monoclinic Ga6Cu6Y in C2/m, point defect Hg_Ga (site 3 of 3), 1 in every 12 substituted by HSE06 hybrid DFT -> substitution energy 0.72 eV
η2-CuAl, point defect V_Al[0] (next to 6 Al and 6 Cu), 30-site supercell by r2SCAN meta-GGA -> density of states within about 0.4 eV of the Fermi level 0.225 states/eV per atom
tetragonal Cr3V2 in I4/mmm, neutral vanadium-on-chromium antisite defect (14-fold site), 25-atom cell, V-rich growth conditions by SCAN+rVV10 (remark: doubtful: it includes the strain energy of another functional's geometry) -> formation energy -0.11 eV
Ca2CdAs2 in Cmc21, (100) surface, 8.6 Å film by GGA-PBEsol -> calculated smallest direct gap 0.606 eV [experiment: bulk Ca2CdAs2 (Cmc21): band gap 1.0 eV (UV/vis absorption)]
B2 RuTi, point defect Er_Ti, 1 in every 16 substituted by SOGGA -> density of states within about 0.4 eV of the Fermi level 0.415 states/eV per atom, spin polarisation near the Fermi level -30.85 %, net spin moment of the cell 2.753 μB, largest spin moment on one atom 2.707 μB
(101)-oriented tetragonal SnV2 surface in I4/mmm, 15.2 Å thick film by MACE-MPA-0 (machine-learned potential) -> surface energy 1.66 J/m2
(100)-oriented tetragonal Tl2MgSiTe4 surface in I-42m, 4.2 Å thick film by r2SCAN meta-GGA -> ionization potential 5.54 eV
tetragonal Ni2ZrSi2 in I4/mmm, point defect Sc_Zr, 1 in every 5 substituted by r2SCAN meta-GGA -> lattice constant a 3.759 Å, lattice constant c 9.617 Å, mean distance from the doped site to its 16 nearest neighbours 2.977 Å, change in volume per atom 0.189 %
(10-10)-oriented trigonal Ag7Pd2 surface in P-31m, 17.0 Å thick film by r2SCAN meta-GGA -> surface energy 1.24 J/m2
trigonal Zn3PdY3Si2 in P31m by MS-PBEl -> density of states within about 0.4 eV of the Fermi level 0.402 states/eV per atom
monoclinic Al3In5Sb8 in Pm by r2SCAN meta-GGA -> calculated widest gap near the Fermi level 0.648 eV, calculated gap between filled and empty levels 0.648 eV
Ga2Al2P3As in Cmm2, neutral Al-on-As antisite, 32-atom cell by WC (remark: doubtful: the moment doesn't fit the electron count, so bands are partly filled on this k-mesh) -> net spin moment of the cell 1.875 μB, largest spin moment on one atom 0.496 μB
tetragonal Ru3WSi2 in P4/mmm by r2SCAN meta-GGA -> lattice constant a 2.869 Å, lattice constant c 9.574 Å, density 11.45 g/cm³, mean distance to the nearest neighbour 2.524 Å, mean distance from Si to its 8 nearest neighbours 2.495 Å
(110)-oriented cubic SnPdAuAg surface in F-43m, 18.4 Å thick film by r²SCAN+rVV10 -> density of states within about 0.2 eV of the Fermi level 0.334 states/eV per atom
(010)-oriented monoclinic AlGaTe3 surface in Cc, 6.3 Å thick film by HSE06 hybrid DFT -> calculated band gap 1.37 eV
Hg2Zn2OF6 in Fd-3m, neutral O interstitial, 44-atom cell by r2SCAN meta-GGA -> largest shift of a host atom 0.695 Å